Computed values

| crystal | symmetry | case | theory | remark | result | experimental value |
|---|---|---|---|---|---|---|
| Zr5NbC5 | C2/m, #12 | Na_Zr defect (site 1 of 3), 1 in 15 | r2SCAN | - | substitution energy E_sub 3.53 eV | - |
| LaRu2Ge2 (100) surface | I4/mmm, #139 | 8.5 Å film | WC | - | vacuum work function 3.91 eV | - |
| Ti2V3Si4 | P21/c | - | HSE06 | doubtful: it includes the strain energy of another functional's geometry | E_form -0.81 eV/atom | - |
| high-pressure clinoenstatite (MgSiO3) | - | Ga_Mg defect (site 1 of 2), 1 in 12 | PBE0 | - | calculated largest energy gap near the Fermi level 4.313 eV; calculated energy gap between occupied and unoccupied states 2.117 eV; total spin moment m_s of the cell 1 μ_B; maximum site-projected spin moment 0.273 μ_B | undoped MgSiO3 (enstatite, Pbca): band gap 8.8 eV (300 K, normal-incidence specular reflectance) |
| TaIr | I41/amd | (100) surface, 9.7 Å film | HSE06 | - | DOS near E_F (about ±0.2 eV) 0.533 states/eV per atom | - |
| ordered Ga1.5Al0.5NAs (010) surface | Cm, #8 | 3.5 Å film | HISS+SOC | - | calculated E_g (direct) 3.413 eV | - |
| TaGe2 | P3212, #153 | V_Ta^0 defect, 27-atom cell, Ge-rich | MACE-MPA-0 (machine-learned potential) | - | ΔE_f 1.34 eV | - |
| TiAl5 | C2/m, #12 | - | PBEsol | - | volume 16.1 Å³ per atom | - |
| Zr2Al3 (100) surface | Fdd2, #43 | 4.8 Å film | PBEsol | - | specific surface energy 1.93 J/m^2 | - |
| FeZn13 | C2/m | Ga substituting for Zn (site 1 of 5), 7.69% Ga | HSE06 | - | DOS near E_F (about ±0.4 eV) 0.186 states/eV per atom | - |
| LaPd2GeSb | P4/nmm | - | PBEsol | - | E_form -0.94 eV/atom | - |
| zinc-blende ZnS | F-43m, #216 | Pd_Zn defect, 1 in 16 | HSE06 | doubtful: the run may have ended in a false, metastable or unconverged electronic or spin state | calculated largest energy gap near the Fermi level 1.657 eV; calculated energy gap between occupied and unoccupied states 0.371 eV | undoped ZnS (zincblende, F-43m): band gap 3.68 eV (300 K) |
| WRuCu2 | P4/mmm, #123 | - | HSE06 | - | B_0 232 GPa | - |
| Hf3Zn2Pb | P4/mmm, #123 | - | MACE-MPA-0 (machine-learned potential) | doubtful: it relaxed to a cell whose proportions differ from the given one's by over 8% | Voigt–Reuss–Hill shear modulus 28.57 GPa; VRH Young's modulus 78.31 GPa; elastic constant C11 121.8 GPa; elastic constant C12 83.72 GPa; elastic constant C13 91.96 GPa; elastic constant C33 132.5 GPa | - |
| LiAgAl2Se4 | I-42m | neutral Al vacancy, 40-atom cell, from the pure elements | HSE06 | doubtful: it includes the strain energy of another functional's geometry | ΔE_f 5.95 eV | - |
| ordered Hf0.5Ti0.5SeTe | P3m1, #156 | As_Te defect (site 1 of 4), 1 in 12 | vdW-DF-cx | doubtful: it includes the strain energy of another functional's geometry | substitution energy E_sub 0.62 eV | - |
| VSiTe | P4/nmm | I substituting for Te, 1 in 8 | r2SCAN+SOC | doubtful: it includes the strain energy of another functional's geometry | substitution energy E_sub 0.33 eV | - |
| ordered Mg0.25Cd0.5Zn0.25S (11-20) surface | R3m, #160 | 10.0 Å film | HSE06 | - | calculated E_g (direct) 3.064 eV | - |
| LiC2HO2 | P-1, #2 | - | PBEsol | - | volume 9.7 Å³ per atom | volume 9.79 Å³/atom (120 K, diffraction) |
| CaLa2ThN4 | I4/mmm, #139 | Ce_Th defect, 1 in 4 | HSE06 | doubtful: it includes the strain energy of another functional's geometry | substitution energy E_sub 0.28 eV | - |
| Sc4Au3Sn | R-3m, #166 | Al_Sn defect, 1 in 4 | MACE-MPA-0 (machine-learned potential) | - | substitution energy E_sub 0.09 eV | - |
| Zr2RhPt3Si4 | P-4m2 | Sc substituting for Zr, 1 in 8 | MACE-MPA-0 (machine-learned potential) | - | substitution energy E_sub -0.32 eV | - |
| Pt3SeS3Te2 | P3m1, #156 | S_i^0 defect, 36-atom cell, from the pure elements | HSE06+D3(BJ) | doubtful: it includes the strain energy of another functional's geometry | ΔE_f 0.62 eV | - |
| ordered W1.5Mo0.5Cr (110) surface | P4/mmm, #123 | 4.3 Å film | HSE12+SOC | - | DOS near E_F (about ±0.2 eV) 0.624 states/eV per atom | - |